Calculated properties

infinite-layer CuCaO2, +1% uniaxial strain along [100] by r²SCAN → V/N 11.7 Å3/atom
YNiAs (space group P63/mmc) by DFT-LDA → V/N 17.2 Å3/atom
NaAg4Cl5 (space group I4/mmm), +1.5% uniaxial strain along [001] by GFN1-xTB (tight binding) → V/N 21.4 Å3/atom
palladium monogermanide (PdGe) (space group P4/nmm) by HSE → V/N 15.6 Å3/atom; vs experiment: PdGe (Pnma): volume 15.75 Å³/atom (diffraction)
FeNi3Al4 (space group P4/mmm), +2.4% biaxial strain in the (100) plane by HSE → V/N 11.9 Å3/atom
Al2Co (space group Cmcm) by PET-OMat-S (machine-learned potential) → V/N 13.0 Å3/atom
ScNiCuZn (space group F-43m) by PET-OMat-S (machine-learned potential) → V/N 14.3 Å3/atom
HfZrV10 (space group C2/m) by GGA-PBEsol → V/N 14.4 Å3/atom
RhAgCaH6 (space group F-43m), +1.5% uniaxial strain along [001] by DFT-LDA → V/N 8.8 Å3/atom
La4O (space group Pm-3m) by TM → V/N 27.5 Å3/atom
CaAsH (space group P2_1/m) by HSE → V/N 19.2 Å3/atom
RhMoV2 (space group Fm-3m) by HSE → V/N 13.6 Å3/atom
Ti2HfSi6 (space group C222) by PET-OMat-S (machine-learned potential) → V/N 14.9 Å3/atom
TiPbSe3 (space group P-1) by HSE → V/N 26.5 Å3/atom
zirconium carbide (ZrC) (space group P6/mmm) by HSE → V/N 13.4 Å3/atom; vs experiment: ZrC (Fm-3m): volume 12.98 Å³/atom (298 K, diffraction)
ordered SrScIn0.75Ga0.25 (space group I4mm), -2% uniaxial strain along [110] by optPBE-vdW → V/N 31.2 Å3/atom
tungsten ditelluride (WTe2) (space group R3m) by rVV10 → V/N 26.8 Å3/atom
Mg4Ag3Ga (space group P4/mmm) by HSE → V/N 18.6 Å3/atom
Al3Mo (space group P6_3/mmc) by GGA-PBEsol → V/N 14.9 Å3/atom; vs experiment: Al3Mo (Cm): volume 15.11 Å³/atom (diffraction)
ordered GaTe0.5Se0.5 (space group Pm) by rVV10 → V/N 28.7 Å3/atom
MnScKCl6 (space group P312) by r²SCAN → V/N 28.3 Å3/atom
ZnPtSr2 (space group R3m) by rSCAN → V/N 33.4 Å3/atom
tetragonal TlInTe2 (space group I4/mcm) by r²SCAN → V/N 34.1 Å3/atom; vs experiment: volume 32.38 Å³/atom (diffraction)
CoCa3C4 (space group C2/m) by GGA-PBEsol → V/N 14.9 Å3/atom
A15 Nb3Si (space group Pm-3n), +0.5% uniaxial strain along [110] by DFT-LDA → V/N 16.0 Å3/atom; vs experiment: unstrained Nb3Si (Pm-3m): volume 18.79 Å³/atom (diffraction)
MgCsRbBrCl3 (space group I4mm) by PBEsol+D3(BJ)+SOC → V/N 28.9 Å3/atom
Cs4H4TeS3 (space group Cm) by r²SCAN → V/N 29.9 Å3/atom
Pd2ZrO6 (space group P-31m), +1% uniaxial strain along [1-100] by SevenNet-l3i5 (machine-learned potential) → V/N 11.9 Å3/atom
Zn3LaAl8 (space group P3m1) by MACE-MPA-0 (machine-learned potential) → V/N 19.1 Å3/atom
ScCu2Al3 (space group P6/mmm) by r2SCAN+SOC → V/N 15.6 Å3/atom
In3P2As (space group P-4m2) by GGA-PBEsol → V/N 26.3 Å3/atom
MgNa2Cl4 (space group Cmmm) by PET-OMat-S (machine-learned potential) → V/N 25.1 Å3/atom